Calculated properties

According to PBE+D3(BJ), ordered In₀.₇₅Ga₀.₂₅Se in #156 (-3% isotropic strain within the (0001) plane) (remark: without LO-TO splitting) has an ω_max(Γ) of 269 cm^-1.

According to revPBE, tantalum nickel silicide (TaNiSi) in #216 has a density of states within about 0.2 eV of the Fermi energy of 0.712 states/eV per atom and an average band velocity magnitude at E_F of 3.888 10⁵ m/s.

According to r²SCAN, hafnium niobium oxide (Hf₃NbO₈) in #115 (+0.8% isotropic strain within the (110) plane) (remark: doubtful: the average over energy may be far from the value at the Fermi level itself, and can even change the other way) has a density of states within about 0.4 eV of the Fermi energy of 0.258 states/eV per atom.

At the GGA-PBE level, titanium telluride (TiTe) in #216 shows a ρ_calc of 4.518 g cm⁻³, an average nearest-neighbour interatomic distance of 2.756 Å, a length of lattice vector a of 6.366 Å and a minimum distance from Ti to any other atom of 2.756 Å.

According to GGA-PBEsol, the Nb-Ir-Co-Al compound NbIrCoAl in #99 (remark: without LO-TO splitting) has an ω_max(Γ) of 353 cm^-1.

According to Tersoff (force field), beta-quartz SiO₂ (+0.5% isotropic strain within the (0001) plane) has a total energy per atom referenced to zero strain of 0.231 meV per atom and an average in-plane stress (tensile positive) of 0.518 GPa.

At the r2SCAN+D3(BJ) level, sodium sulfide (Na₂S₃) in #36 shows a theoretical minimum direct band gap of 1.630 eV.

At the GGA-PBEsol level, In₂BN₃ in #186 shows an average electron effective mass of 0.08 m_0.

At the HSE06@PBE level, silver bismuth oxide (AgBiO₂) in #26 shows a theoretical minimum direct band gap of 1.686 eV.

At the GGA-PBE level, Mg₆S₃Te₂Se in #157 (ε_biax = +1% in the (0001) plane, all other strains zero) shows a theoretical VBM–CBM gap of 1.93 eV.

At the HSE06@PBE level, gallium aluminum arsenide (Ga₂AlAs₃) in #44 (-1.6% uniaxial strain parallel to [010]) shows a theoretical VBM–CBM gap of 1.57 eV.

At the GGA-PBEsol level, Ta2WMo2 in I4mm (+0.75% biaxial strain in the (001) plane) shows a V/N of 16.3 Å^3/atom.

According to revPBE, CaF2-type NiSi₂ (-1% uniaxial strain parallel to [001]) has a density of states within about 0.2 eV of the Fermi energy of 0.305 states/eV per atom, an average band velocity magnitude at E_F of 7.004 10⁵ m/s, a total energy per atom referenced to zero strain of 0.355 meV per atom and a uniaxial stress σ (positive in tension) of -0.796 GPa.

At the HSE06@PBE level, PtPdSe₃S in #4 (+1.5% uniaxial strain parallel to [010]) shows a theoretical minimum direct band gap of 1.362 eV.

At the PET-OMAD-S (machine-learned potential) level, MoIr in P-3m1 shows a V/N of 14.7 Å^3/atom. Experimentally, MoIr (Pmma) has a volume of 14.64 Å³/atom (diffraction).

According to GGA-PBEsol, La₃Al₃N₂O₆ in #8 (+2.4% uniaxial strain parallel to [001]) has a first-shell Al bond distance (max.) of 1.928 Å and a strain averaged over the two transverse directions of -0.680 %.

According to GGA-PBE, lead zirconium niobium oxide (Pb₂ZrNbO₆) in #99 (+2.4% isotropic strain within the (001) plane) (remark: doubtful: the average over energy may be far from the value at the Fermi level itself, and can even change the other way) has a density of states within about 0.2 eV of the Fermi energy of 0.323 states/eV per atom.

At the LCBOP (force field) level, C in #166 (initial symmetry R3̄m, configuration 2) (remark: doubtful: it includes the strain energy of another functional's geometry) shows an energy relative to the R3̄m (form 1) phase of 0.980 meV per atom.

At the HSE03 level, a 2D sheet of SnMoSe₃Te shows a theoretical VBM–CBM gap of 0.00 eV.

According to PBE+D3(BJ), ordered HfS₀.₂₅Se₁.₅Te₀.₂₅ in #156 (uniaxially strained by +3% along [11̄00], zero transverse strain) has an average nearest-neighbour interatomic distance of 2.665 Å, a d_min(Se–first shell) of 2.646 Å and a first-shell Se bond distance (max.) of 2.715 Å.

According to GGA-PBEsol, lead strontium zirconium oxide (Pb₂SrZr₃O₉) in #123 (remark: doubtful: it includes the strain energy of another functional's geometry) has a formation energy per atom of -2.78 eV/atom.

According to GGA-PBEsol, InGaAl2O6 in R3 (-1.2% biaxial strain in the (10-10) plane) has an average electron effective mass of 0.31 m_0.

At the GGA-PBE level, lanthanum bismuth aluminum oxide (LaBiAl₂O₆) in #155 shows a direction-averaged hole mass m_h (harmonic mean) of 1.837 m_0.

At the GGA-PBEsol level, SrAl2HfO6 in R32 (remark: doubtful) shows a direction-averaged hole mass m_h (harmonic mean) of 1.935 m_0.